Calculated properties

We ran the study of a defect in DD-RSH-CAM (with r²SCAN+rVV10's lattice and size correction) on the hydrogen interstitial in magnesium zinc telluride MgZnTe₂ (I4̄2d) and found that its EC − ED (DD-RSH-CAM) is 1.83 eV, its DD-RSH-CAM acceptor ionisation energy of the defect, measured from the valence band edge is 1.53 eV, its deepest defect level from the nearest band edge (DD-RSH-CAM) is 1.53 eV and its E_f(H_i⁺) at the VBM (DD-RSH-CAM, relative to H₂ gas) is 0.65 eV.

We ran r2SCAN meta-GGA on the Mn-Co-Ni compound Mn₂Co₃Ni (Cmmm) and found that its net magnetic moment μ is 2.1 Bohr magnetons per atom.

When C₂₈CuHf₃₂S₈ (R3m) is calculated with DFT (PBEsol), the net magnetic moment μ is 0.0 Bohr magnetons per atom.

We ran r2SCAN meta-GGA on Cl₂Cu₃S (Imm2) and found that its G is 15 GPa and its E is 42 GPa.

As measured, Gd2O3 (C2/m) has an optical gap of 5.1 eV (roughly, at an unstated temperature, by electron energy-loss spectroscopy, on a thinned polycrystal). We ran HSE06 hybrid DFT on gadolinium(III) oxide (P6₃mc) and found that its calculated minimum direct band gap is 5.32 eV.

When the Zr-V-Zn compound ZrVZn₄ (P6₃mc) is calculated with r2SCAN meta-GGA, the crystal density is 7.32 g/cc, the energy above the lowest-energy combination of other phases is -22 meV/atom, the energy of cohesion is 2.98 eV/atom and the Fermi-level density of states is 0.34 per eV per atom.

We ran r2SCAN meta-GGA on BaLa₁₀ORh₃Ru₇Si₈ (Amm2) and found that its E_f is -1.0 eV/atom.

When RbCu2VSeS3 (Ama2) (elements: metals) is calculated with r2SCAN meta-GGA, the minimum swap energy ΔE_swap over pairs of unlike atoms is 2.36 eV.